First-principles data

Compound	Symmetry	System	experiment	Theory	Remark	Result
intermetallic MgHf₂In₃	P4/mmm	-	-	MACE-MPA-0 (machine-learned potential)	-	V/N 21.9 Å^3/atom
HfSeH₂	R3̄m	2D sheet, 1 monolayer	-	r2SCAN+D3(BJ)	-	CBM effective mass 1.04 m_0
scheelite-type CaMoO4	I41/a	Ni substituting for Mo, 1 in 4	undoped CaMoO4 (I41/a): band gap = 4.76 eV (single crystal, optical absorption edge)	HSE06	doubtful	calculated largest spacing between adjacent energy levels near the Fermi level 1.606 eV
lanthanum palladium nickel antimonide LaPdNiSb₂	P4/nmm	-	-	r²SCAN	-	density of electronic states g(E) within roughly 0.2 eV on either side of the Fermi level 0.385 states/eV per atom
platinum nickel germanide PtNi₃Ge₂	P4mm	-	-	HISS	-	density of electronic states g(E) within roughly 0.4 eV on either side of the Fermi level 0.148 states/eV per atom; Voigt–Reuss–Hill shear modulus 59.27 GPa; Hill Young's modulus EH 162.3 GPa; elastic constant C11 250.4 GPa; elastic constant C12 192.6 GPa; elastic constant C13 153.9 GPa
tantalum niobium nitride TaNbN	P3̄m1	Zr dopant on a Nb site, 1 out of 8	-	rev-vdW-DF2	doubtful: it includes the strain energy of another functional's geometry	substitution energy E_sub -0.64 eV
MgCu2TiS4	I-4	-	-	PBEsol	-	V/N 19.2 Å^3/atom
Y3AsTe2	P-3m1	-	-	PBEsol	-	density of electronic states g(E) within roughly 0.4 eV on either side of the Fermi level 0.475 states/eV per atom
LiB6C	Amm2	-	-	PET-MAD-S 1.6 (machine-learned potential)	-	Voigt–Reuss–Hill shear modulus 163.5 GPa; Hill Young's modulus EH 371.3 GPa; isotropic Poisson ratio (VRH) 0.135; longitudinal acoustic velocity (polycrystalline average) 12.86 km/s; isotropic aggregate VS 8.351 km/s; Debye temperature from elastic constants 1398 K
SiGe₃S₄	C2	-	-	GW (G0W0 from r2SCAN)	-	calculated band-gap energy 1.18 eV
intermetallic Pd₈TaIn₇	I4mm	dopants on nearby sites	-	PET-MAD-S 1.6 (machine-learned potential)	-	binding energy Eb of the defect pair (negative for attraction) 0.108 eV
thulium(III) hydride	P6₃/mmc	Sr dopant on a Tm site, 1 out of 6	-	PBEsol	doubtful	density of electronic states g(E) within roughly 0.4 eV on either side of the Fermi level 1.258 states/eV per atom
Zr₂I₂BrCl	P1	-	-	r2SCAN+D3(BJ)	-	average distance between Br and its 3 nearest neighbours 2.796 Å
intermetallic Mg₆ZnIn₂	P6̄2m	(101̄0) slab, film thickness 21.0 Å	-	HSE06	-	calculated band-gap energy 0.00 eV
chalcopyrite silver aluminum disulfide	-	Ir dopant on an Ag site, 1 out of 10	undoped AgAlS2 (chalcopyrite, I-42d): band gap = 3.13 eV	HSEsol	-	calculated largest spacing between adjacent energy levels near the Fermi level 1.704 eV; calculated E_LUMO − E_HOMO 1.704 eV
intermetallic V₈Mo	I4/mmm	(100) slab, film thickness 8.9 Å	-	r2SCAN+SOC	doubtful: it includes the strain energy of another functional's geometry	surface energy 2.72 J m⁻²